Ni2AuCu [Cmmm] by HSE06 (remark: doubtful) → cell volume per atom 14 Å3/atom
monoclinic Ca2VAsO7 [Cm, No. 8], +1% [100] uniaxial strain by r²SCAN+D3(BJ) → cell volume per atom 14 Å3/atom
hexagonal Sc3AlC [P63/mmc, No. 194] by rev-vdW-DF2 → cell volume per atom 18 Å3/atom
orthorhombic Ba2Zr2AsP [Imma, No. 74] by PET-OMAD-S (machine-learned potential) → cell volume per atom 32 Å3/atom
Au3In [Pmmn] by HSE06 → cell volume per atom 18 Å3/atom; vs experiment: volume = 17.98 Å³/atom (diffraction)
trigonal Y2HfN3 [P-3m1, No. 164] by PBEsol → cell volume per atom 13 Å3/atom
monoclinic Sc2SiGeO7 [Cm, No. 8], -2.25% biaxial strain parallel to (001) by rigid-ion Morse (force field) → cell volume per atom 12 Å3/atom
trigonal Hf3SSe2Te3 [P3m1, No. 156], -4.5% biaxial strain parallel to (0001) by rVV10 → cell volume per atom 26 Å3/atom
chalcopyrite magnesium silicon nitride by TPSS → cell volume per atom 11 Å3/atom
AgScZr2 [Pmm2] by r2SCAN → cell volume per atom 22 Å3/atom
AlSiS [R-3m], +0.75% biaxial strain in the (0001) plane by r²SCAN+D3(BJ) → cell volume per atom 21 Å3/atom
monoclinic HgCdS2 [Cm, No. 8] by BEEF-vdW → cell volume per atom 27 Å3/atom
K2Au2ICl3 [Cm] by PET-OMAD-S (machine-learned potential) → cell volume per atom 35 Å3/atom
trigonal Mg2ZrN2 [P-3m1, No. 164], -1% [0001] uniaxial strain by HSE06 → cell volume per atom 13 Å3/atom
orthorhombic Sc2HfN2 [Immm, No. 71] by AM05 → cell volume per atom 14 Å3/atom
orthorhombic Ba2CdBiAs [Cmc21, No. 36] by r²SCAN+SOC → cell volume per atom 36 Å3/atom
rhombohedral Cr3N2 [R-3m, No. 166] by HSE06 (remark: doubtful) → cell volume per atom 11 Å3/atom
orthorhombic TaRuPtPd [Pmmm, No. 47] by r2SCAN → cell volume per atom 15 Å3/atom
MnPtF6 [R-3], +2% uniaxial strain along [11-20] by r2SCAN → cell volume per atom 14 Å3/atom; vs experiment: unstrained MnPtF6 (R-3): volume = 13.30 Å³/atom (diffraction)
hexagonal Nb4SnC2P [P-6m2, No. 187] by optB88-vdW → cell volume per atom 15 Å3/atom
Mg2Al2S2Se3 [P-3m1], -3% uniaxial strain along [1-100] by HSE06+D3 → cell volume per atom 22 Å3/atom
monoclinic ScInAl2N4 [C2/m, No. 12], external pressure of 2 GPa by PBEsol → cell volume per atom 10 Å3/atom
tetragonal Zr8Pd [I4/mmm, No. 139] by r2SCAN → cell volume per atom 22 Å3/atom
cubic Sc4C3 [I-43d, No. 220] by SG4 → cell volume per atom 13 Å3/atom
ZnAl2SnP4 [I-42m] by HSE06 → cell volume per atom 22 Å3/atom
rhombohedral Cd3Hg2Se5 [R3m, No. 160] by PET-OMAD-S (machine-learned potential) → cell volume per atom 28 Å3/atom
trigonal Ga2Al2N3As [P3m1, No. 156], +3% biaxial strain parallel to (0001) by r2SCAN → cell volume per atom 14 Å3/atom
3R-copper gallium oxide by r2SCAN → cell volume per atom 11 Å3/atom; vs experiment: volume = 11.32 Å³/atom (diffraction)
hexagonal TiSe (titanium monoselenide) [P63/mmc, No. 194], -0.5% [0001] uniaxial strain by PET-OMAD-S (machine-learned potential) → cell volume per atom 16 Å3/atom; vs experiment: unstrained TiSe (P63/mmc): volume = 17.06 Å³/atom (diffraction)
monoclinic Mg2BeO3 [Cc, No. 9] by r²SCAN+D3(BJ)-ATM → cell volume per atom 10 Å3/atom
La2Ni2I [P-6m2] by PBEsol → cell volume per atom 25 Å3/atom
cubic TaCuCo4 [F-43m, No. 216] by r²SCAN+rVV10 → cell volume per atom 12 Å3/atom